Simulation summary

At the r²SCAN level, InTe (indium monotelluride) (Pm-3m) (under 6 GPa) shows an average DOS within approximately ±0.2 eV of the Fermi level of 0.549 states/eV per atom and a Fermi velocity averaged over the Fermi surface of 8.050 10⁵ m/s. According to GGA-PBEsol, Fe6GaSi (P-6m2) has a ΔEf of -0.22 eV/atom. At the PBEsol+DMFT level, Fe3B (I-42m) (-1.5% biaxial strain in the (001) plane) shows a largest long-lived d-shell local moment in the paramagnetic state of 0.827 μ_B, a maximum equal-time d-shell moment of 1.944 μ_B and a ratio of the quasiparticle effective mass to the band mass of 1.998. According to r2SCAN+D3(BJ), C5H6O2 (P2_1/c) (under 3 GPa) has a unit-cell edge length a of 8.439 Å, a b of 10.36 Å, a unit cell dimension c of 10.73 Å, a ρ of 1.698 g/cm3, a mean nearest-neighbour distance of 1.115 Å and a minimum first-shell coordination distance d_min of C of 1.078 Å. Measurements on C5H6O2 (P21/c) find a = 9.1 Å (single crystal, 163 K, single-crystal X-ray diffraction, on the paper's own axes). According to MS-PBEl, Ga2F3 (C2/m) (under 8 GPa) (remark: doubtful) has a directionally averaged hole effective mass (harmonic mean) of 1.839 mₑ. At the r²SCAN level, In3Al2P4As (R3m) (remark: doubtful) shows a me* of 0.12 mₑ. According to r²SCAN, AgGaSe2 (AGSe) (Fdd2) has a V/N of 24.9 Å^3/atom. As measured, AgGaSe2 (I-42d) has a volume of 24.26 Å³/atom (diffraction). At the rev-vdW-DF2 level, PdGeS2Te (C2/m) shows a ΔEf of -0.32 eV/atom. At the GGA-PBEsol level, CuCoNiSn2 (P3m1) shows a ΔEf of -0.03 eV/atom. According to r²SCAN, Nb3Co8Pt (P3m1) has a magnetization M of 1.13 Bohr magnetons per atom. At the optPBE-vdW level, LaNiO2 (P4/mmm) (uniaxial strain ε = +0.8% along [001]) shows a magnetization M of 0.04 Bohr magnetons per atom. At the r²SCAN level, Ba3GeAlSn2 (Imm2) (uniaxial strain ε = -3% along [100]) shows an average DOS within approximately ±0.2 eV of the Fermi level of 0.494 states/eV per atom, an elastic strain energy of 6.582 meV atom⁻¹ and a uniaxial normal stress (compression negative) of -1.980 GPa. According to LDA, ErMg2La (Fm-3m) has a highest spin moment of any atom of 2.378 μ_B. According to HSE, TiTe (titanium monotelluride) (P-6m2) (cell parameters taken from ZrTe) has a calculated Eg of 0.00 eV. At the PET-OMat-S (machine-learned potential) level, Ni2Cu4Al (R3m) (-0.8% biaxial strain in the (0001) plane) shows a V/N of 11.8 Å^3/atom. At the GGA-PBEsol level, alpha-quartz SiO2 (P3221) shows a calculated Eg of 5.70 eV. In experiments on it, the band gap is 9.0 eV (quartz, approximate). At the r²SCAN level, V5Ru4Pt (P4/mmm) shows an average DOS within approximately ±0.2 eV of the Fermi level of 0.988 states/eV per atom, a spin polarisation in the vicinity of the Fermi level of 64.29 % and a highest spin moment of any atom of 1.519 μ_B. At the r²SCAN level, In2GaS (Cmcm) (ε_biax = -3% in the (010) plane, all other strains zero) (remark: doubtful) shows an elastic strain energy of 16.02 meV atom⁻¹. At the r2SCAN+D3(BJ) level, WSBr4 (tungsten thiotetrabromide) (P-1) (under 1 GPa) shows a V/N of 27.5 Å^3/atom. Measurements on WSBr4 (P21/c) at ambient pressure find a volume of 29.21 Å³/atom (diffraction). According to GGA-PBEsol, AsInO3 (Pnma) has a me* of 0.68 mₑ. According to r²SCAN, RuTe5 (Cmmm) (remark: doubtful) has an average DOS within approximately ±0.2 eV of the Fermi level of 0.600 states/eV per atom. According to MS-PBEl, ReCoGe (P-62m) has an average DOS within approximately ±0.2 eV of the Fermi level of 0.429 states/eV per atom, a spin polarisation in the vicinity of the Fermi level of -3.45 % and a highest spin moment of any atom of 0.904 μ_B. At the HSE06+D3 level, C6H4BrNO2 (P-1) (under 1.5 GPa) (remark: doubtful) shows a me* of 1.22 mₑ. At the PBEsol+DMFT level, RbMnAs (P4/nmm) (remark: doubtful: this method may have relaxed the cell to another structure than the given one) shows a largest long-lived d-shell local moment in the paramagnetic state of 4.329 μ_B and a maximum equal-time d-shell moment of 4.415 μ_B. At the r2SCAN+SOC level, Ba2SrFeO6 (I4/m) shows a magnetization M of 0.40 Bohr magnetons per atom. At the LDA level, BiAsTe3 (C2/m) shows a ΔEf of -0.08 eV/atom. According to LDA, Ta3Pd (Cmmm) (remark: doubtful: it includes the strain energy of another functional's geometry) has a ΔEf of -0.16 eV/atom. According to optPBE-vdW, Ge4Se3Te (Pm) (uniaxial strain ε = -0.8% along [010]) has a V/N of 26.7 Å^3/atom. According to GGA-PBEsol, Cs2NaVI6 (P-3m1) (applied [1-100]–[0001] shear of +3%) (remark: doubtful: the average over energy may be far from the value at the Fermi level itself, and can even change the other way) has an average DOS within approximately ±0.2 eV of the Fermi level of 0.705 states/eV per atom. According to r²SCAN, YC (yttrium monocarbide) (P-6m2) has an average DOS within approximately ±0.2 eV of the Fermi level of 0.866 states/eV per atom, a Fermi velocity averaged over the Fermi surface of 3.890 10⁵ m/s and an energy relative to the Cmcm phase of 346.6 meV atom⁻¹. At the PET-OMat-S+D3(BJ) (machine-learned potential) level, C14H4Se12 (P2_1) (remark: without LO-TO splitting) shows a highest Γ-point phonon frequency of 3105 cm-1. At the SCAN+rVV10 level, NaBrF2 (R-3m) shows a V/N of 17.3 Å^3/atom.